First-principles data

Formula  Space group  Functional  Volume [Å³/atom]  lab value
NbC  Immm  DFT (PBE)  11  NbC (Fm-3m): volume = 11.16 Å³/atom (diffraction)